Simulation summary

crystal  symmetry  system  method  remark  highest phonon wavenumber at q = 0 (without LO–TO splitting) [cm^-1]  observed
Ru$_{2}$YGeAs  I4mm, No. 107  -  MACE-MPA-0 (machine-learned potential)  without LO-TO splitting  261  -
HfZnCuAl  F-43m  -  HISS  without LO-TO splitting  249  -
BSi$_{2}$P  I$\bar{4}$2d, No. 122  at 12 gigapascals  r²SCAN  without LO-TO splitting  846  -
Sr2PdAg  R3m  -  GGA-PBEsol  without LO-TO splitting  183  -
Rb2Ga2SiGe  P-6m2  +1% biaxial strain in the (0001) plane  r²SCAN  without LO-TO splitting  344  -
In4GaBP6  C222  -  GGA-PBEsol  without LO-TO splitting  560  -
Zn2Cd3S2Te3  Imm2  -  Stillinger-Weber (force field)  without LO-TO splitting  410  -
Cr$_{3}$Ta$_{4}$  P6/mmm, No. 191  [0001] axis strained uniaxially by +3.6%  r²SCAN  without LO-TO splitting  311  -
CuC2N3  Cmcm  -  SevenNet-l3i5+D3(BJ) (machine-learned potential)  doubtful: it relaxed to a cell whose proportions differ from the given one's by over 8%; without LO-TO splitting  2415  highest zone-centre phonon 2294 cm⁻¹ (powder, Raman and infrared spectroscopy)
MgHg3Te4  P-4m2  -  GGA-PBEsol  without LO-TO splitting  256  -
BaAs$_{2}$N  C2/m, No. 12  -  GGA-PBEsol  without LO-TO splitting  811  -
Al$_{2}$ZnCu$_{2}$Se$_{5}$  Cm, No. 8  -  GGA-PBEsol  without LO-TO splitting  381  -